| crystal | space group | system | functional | remark | result | experimental value |
|---|---|---|---|---|---|---|
| C4H5IN2O | P-1 | -4.5% biaxial strain in the (010) plane | r2SCAN+D3(BJ) | doubtful | mean electron effective mass 1.47 electron masses | - |
| Ru3Cu2 | R-3m | - | HSE12 | - | calculated band gap 0.00 eV | - |
| LiZrPdTl | P-43m | - | LDA | - | density of states within about 0.4 eV of the Fermi level 0.345 states/eV per atom | - |
| HgB2C8N8 | P-3m1 | - | LDA | doubtful | hole mass (harmonic mean over directions) 4.499 m_e | - |
| Hf3O | P-31c | - | HSE06 | - | calculated band gap 0.00 eV | - |
| CdS | R3m | external pressure of 6 GPa | r2SCAN | - | volume 23.4 Å³ per atom | CdS (F-43m) at ambient pressure: volume = 24.81 Å³/atom (diffraction) |
| Mn3FeHg2Al2 | Fmmm | - | r2SCAN | - | net magnetic moment 1.70 μB per atom | - |
| Rb2MgCdF6 | Fm-3m | - | SevenNet-l3i5+D3(BJ) (machine-learned potential) | without LO-TO splitting | highest zone-center phonon frequency 490 cm⁻¹ | - |